Crystal; Symmetry; Case; Theory; Remark; Result; measured
HfCdN₂; I4₁/amd; -; DFT-HSE06; -; computed energy gap 1.61 eV; -
MnCa₂S₃; P3̄m1; on the lattice of Ca2MgS3; DFT-r2SCAN; -; bulk modulus B0 68 GPa; -
Os2Fe4GaSn; Amm2; +2.4% biaxial strain in the (010) plane, other dimensions held; MACE-MPA-0 (machine-learned potential); -; "elastic strain energy 14.96 meV atom⁻¹; mean biaxial stress (tension positive) 6.929 GPa"; -
Sn₄As₃P; Pm3̄m; -; DFT-PBEsol; -; ΔEf -0.09 eV atom⁻¹; -
Al₄CuNi₂Pt; P4mm; -; DFT-r2SCAN; -; electronic density of states near the Fermi level (within about 0.2 eV) 0.311 states/eV per atom; -
CrN; I4/mmm; -; GAM; -; "electronic density of states near the Fermi level (within about 0.4 eV) 0.651 states/eV per atom; largest local magnetic moment (spin contribution) 2.778 Bohr magnetons"; CrN (orthorhombic antiferromagnetic, Pnma): ordered moment = 2.36 μB (for Cr, neutron diffraction)
SnGaLiSe₄; I4̄; -; DFT-r2SCAN; -; effective mass of electrons 0.27 mₑ; -
PF₄; P1; -; rev-vdW-DF2; doubtful; hole effective mass mh* harmonically averaged over directions 6.506 mₑ; -
NiAg8; I4/mmm; -; EAM (force field); -; volume per atom 16.6 Å3/atom; -
Sn3Se4; C2/m; at 4.5 GPa; DFT-PBEsol; -; "length of lattice vector a 15.21 angstrom; b 3.848 angstrom; cell parameter along the c axis 6.653 angstrom; density 6.380 g/cc; mean NN distance 2.759 angstrom; Se-site bond distance averaged over the first neighbor shell 2.816 angstrom"; -
NbGe₂; I4/mmm; -1.5% biaxial strain in the (001) plane; HISS; -; volume per atom 15.5 Å3/atom; -
Al₅RuCuCo₂Pt; Cm; -1.5% uniaxial strain along [010]; DFT-r2SCAN; -; "electronic density of states near the Fermi level (within about 0.2 eV) 0.542 states/eV per atom; elastic strain energy 2.164 meV atom⁻¹; uniaxial stress (+ tensile, − compressive) -3.225 GPa"; -
Co₈TiNb₂Ta; P3m1; -; DFT-PBEsol; -; net spin moment 0.27 μB per atom; -
V6MoFe; Pm-3; -; MACE-MPA-0 (machine-learned potential); -; "isotropic shear modulus μ (Hill approximation) 50.85 GPa; Hill-averaged Young's modulus 137.4 GPa; energy relative to the P4/mmm phase 39.64 meV atom⁻¹; ν (Hill average) 0.351; polycrystalline P-wave velocity 5.533 km s⁻¹; speed of sound (shear waves, polycrystal) 2.650 km s⁻¹"; -
Mo₁₀B₄AsP; I422; +2% uniaxial strain along [100]; r2SCAN+D3(BJ); -; volume per atom 12.5 Å3/atom; -
Zr₃Cd₂O₈; C2/m; -; DFT-r2SCAN; doubtful; hole effective mass mh* harmonically averaged over directions 1.786 mₑ; -
AlTa₄Ge; I422; -; DFT-HSE06; -; electronic density of states near the Fermi level (within about 0.2 eV) 0.445 states/eV per atom; -
Pd₅Pt₂Fe₂; C2/m; no spin; DFT-PBEsol; -; "length of lattice vector a 8.491 angstrom; b 3.760 angstrom; cell parameter along the c axis 8.114 angstrom; density 13.96 g/cc; mean NN distance 2.616 angstrom"; -
CS2; Cmce; at 0.5 GPa; r2SCAN+D3(BJ); -; bulk modulus B0 10 GPa; -
BiTiBaNaO₆; F4̄3m; +1% biaxial strain in the (001) plane; DFT-HSE06; doubtful; effective mass of electrons 0.34 mₑ; -
Cu₃AsS₄; P4̄3m; +2% uniaxial strain along [001]; MS-B86bl; -; volume per atom 18.6 Å3/atom; unstrained Cu3AsS4 (Pmn21): volume = 18.46 Å³/atom (diffraction)
C₆H₂F₄O₂; P2₁/c; +2% biaxial strain in the (010) plane; r2SCAN+D3(BJ); -; effective mass of electrons 0.62 mₑ; -
Zn₂Sn₃Te₅; R3̄m; -; PET-OMat-S (machine-learned potential); -; "isotropic shear modulus μ (Hill approximation) 9.78 GPa; Hill-averaged Young's modulus 27.23 GPa; elastic constant C11 53.76 GPa; elastic constant C12 37.01 GPa; elastic constant C13 31.81 GPa; elastic constant C33 68.72 GPa"; -
CeAg₂N₂; P3̄m1; +2.4% biaxial strain in the (0001) plane; MACE-MPA-0 (machine-learned potential); -; "elastic strain energy 9.199 meV atom⁻¹; mean biaxial stress (tension positive) 3.734 GPa"; -